Computed values

- BiLi3Se3 in R3c, rhombohedral: PET-MAD-S 1.6+D3(BJ) (machine-learned potential) (remark: without LO-TO splitting) highest phonon wavenumber at q = 0 (without LO–TO splitting) 406 cm⁻¹
- zincblende gallium mononitride: PBE (remark: without LO-TO splitting) highest phonon wavenumber at q = 0 (without LO–TO splitting) 513 cm⁻¹ [measured: highest zone-centre phonon = 552 cm⁻¹]
- AlGaNAs in P3m1, trigonal: PBEsol (remark: doubtful: differences from other cells or methods may come from unequal k-meshes, smearings or other settings; without LO-TO splitting) highest phonon wavenumber at q = 0 (without LO–TO splitting) 531 cm⁻¹
- magnesium metaniobate in P-42_1m, tetragonal: SevenNet-0 (machine-learned potential) (remark: without LO-TO splitting) highest phonon wavenumber at q = 0 (without LO–TO splitting) 830 cm⁻¹ [measured: MgNb2O6 (Pbcn): highest zone-centre phonon = 906.8 cm⁻¹ (powder, doped, Raman)]